How well do first-principles methods describe Ba3In2O5F2 (I4/mmm)?

Lattice constant a. Calculations give 4.186 Å with DFT-PBEsol. Measurements give 4.18 Å (joint powder X-ray and neutron refinement).

Lattice constant c. Calculations give 22.54 Å with DFT-PBEsol. Measurements give 22.82 Å (joint powder X-ray and neutron refinement).